NiPt3O8 in #164 by BEEF-vdW (remark: doubtful: it relaxed to a cell whose proportions differ from the given one's by over 8%) -> hole eff. mass (directional harmonic avg.) 2.912 mₑ, highest phonon frequency at q = 0 for the cell used in the calculation 574.6 cm-1, alloy formation enthalpy from the P-3m1 parent compounds NiO2 and PtO2 11.60 meV per atom
Ta4NbC4 in #87, nitrogen dopant on a carbon site (NC), 1 in 16 by MACE-MPA-0 (machine-learned potential) -> substitution energy E_sub -0.66 eV
Ac4Cu3AgO4SeS3 in #8 by DFT (PBEsol) -> calculated band gap 1.37 eV
LaSbP2 in #8 by GAM -> calculated E_gap (HOMO-LUMO) 0.122 eV
SnGe3CSi7 in Cm by r2SCAN meta-GGA -> density of states within about 0.4 eV of the Fermi energy 0.107 states/eV per atom
BaRh2Sb in #166, lead dopant on an antimony site (PbSb), 1 in 8 by r2SCAN meta-GGA -> substitution energy E_sub 1.19 eV
Nb3MoRu in #63 by PET-OMat-S (machine-learned potential) -> ΔH_f -0.19 eV/atom
Si6Ge5Sn in #6, neutral lithium in an interstitial position (Li_i), 24-atom cell, from the pure elements by HSE06 hybrid DFT (remark: doubtful: it includes the strain energy of another functional's geometry) -> energy of formation 0.40 eV
MgTiNi in #129 by DFT (PBEsol) -> stiffness matrix element C33 95.48 GPa, stiffness matrix element C44 52.66 GPa, Poisson's ratio (Hill) 0.274, longitudinal wave speed c_L in a polycrystal 5.413 km s⁻¹, transverse wave speed c_T in a polycrystalline solid 3.020 km s⁻¹, Debye temperature (elastic) 402.1 K
NiC2N2S2 in C2/m by r²SCAN+rVV10 -> mean S NN distance 1.637 Å
YPdGa2 in #63, germanium dopant on a gallium site (GeGa), 1 in 16 by r2SCAN meta-GGA -> a-axis lattice constant 4.405 Å, lattice parameter b 10.12 Å, lattice parameter c 6.574 Å, mean dopant-site bond length (CN = 5) 2.646 Å, change in average atomic volume -0.093 %
ordered CdSe0.2Te0.8 (100) surface in #119, 9.1 Å film by DFT-LDA -> calculated minimum direct energy gap 1.181 eV; vs observed: bulk CdSe0.2Te0.8 (alloy, F-43m): band gap 1.43 eV (photoluminescence)
SrNiSn3 in I4mm, Zr substituting for Sr, 1 in 5 by DFT (PBEsol) -> substitution energy E_sub 2.20 eV
TaMo3Se8 in #25 by rev-vdW-DF2 -> ΔH_f -0.71 eV/atom
arsenopyrite-type FeAsSe (001) surface, 10.8 Å film by EV93 (remark: doubtful: the gap is so narrow that the bands may be crossed or inverted) -> calculated minimum direct energy gap 0.093 eV; vs observed: bulk FeAsSe (arsenopyrite type, P21/c): band gap 0.6 eV (ceramic, thermal gap, from data at 600-900 K, resistivity versus temperature)
CdSbI in P21/m by r²SCAN+D3(BJ) (remark: without LO-TO splitting) -> maximum zone-center phonon frequency (no LO-TO splitting) 193 cm-1
InMnF3 (100) surface in #40, 4.1 Å film by HSE06 hybrid DFT (remark: not the ground state) -> calculated band gap 4.12 eV
Ni3AgCu2Sn2 in #115, neutral antisite copper on the tin sublattice (CuSn), 32-atom cell by r2SCAN meta-GGA -> density of states within about 0.4 eV of the Fermi energy 0.488 states/eV per atom
IrRhZnIn in #215 by HSE06 hybrid DFT -> average volume per atom 15.0 Å³ per atom
In2HfO5, slab cut parallel to the (001) plane, about 11 Å thick (on the ordered crystal's own axes), with Ga for the outermost In by HSE06 hybrid DFT -> calculated band gap 3.79 eV
W6Si3CN2 in #3 by LAK (remark: doubtful: it includes the strain energy of another functional's geometry) -> alloy formation enthalpy from the Pmm2 parent compounds W2SiN and W2SiC -13.89 meV per atom
BaSrPt in #216, aluminum dopant on a platinum site (AlPt), 1 in 8 by mBEEF (remark: doubtful: the moment doesn't fit the electron count, so bands are partly filled on this k-mesh) -> calculated E_gap (HOMO-LUMO) 0.000 eV
Sr2PtZn in P21/m, (100) surface, 5.8 Å film by DFT (PBEsol) -> surface energy 0.56 J/m^2
CaIrGa3 in #107, neutral missing gallium atom (VGa) (8-fold site), 25-atom cell, from the pure elements by r2SCAN meta-GGA (remark: doubtful: it includes the strain energy of another functional's geometry) -> energy of formation 1.82 eV
infinite-layer SrCuO2 in #123, rhodium dopant on a strontium site (RhSr), 1 in 8 by r2SCAN meta-GGA -> substitution energy E_sub 6.43 eV
Cd2OSe in Cmc21, (100) surface, 5.6 Å film by r2SCAN meta-GGA -> VBM depth below vacuum 5.51 eV
CoNi2 in I41/amd, (001) surface, 10.3 Å film by PBEsol+DMFT -> largest long-lived d-shell local moment in the paramagnetic state 1.831 μB, largest equal-time local magnetic moment of any d shell 1.946 μB
ZnCdSiF8 in #8 by PET-MAD-S 1.6+D3(BJ) (machine-learned potential) -> compression modulus 90 GPa
Mg2C3 in #58 by DSH -> calculated maximum bandgap in the neighbourhood of the Fermi energy 2.961 eV, calculated E_gap (HOMO-LUMO) 2.961 eV
CrTiZrN3 in #107 by BEEF-vdW -> total magnetic moment per atom 0.39 Bohr magnetons per atom
columbite-type SnO2, cadmium dopant on a tin site (CdSn), 1 in 8 by r2SCAN meta-GGA -> substitution energy E_sub 5.81 eV
Hf4CoAg (101) surface in #123, 9.1 Å film by r2SCAN meta-GGA (remark: doubtful) -> E_vac − E_F 3.23 eV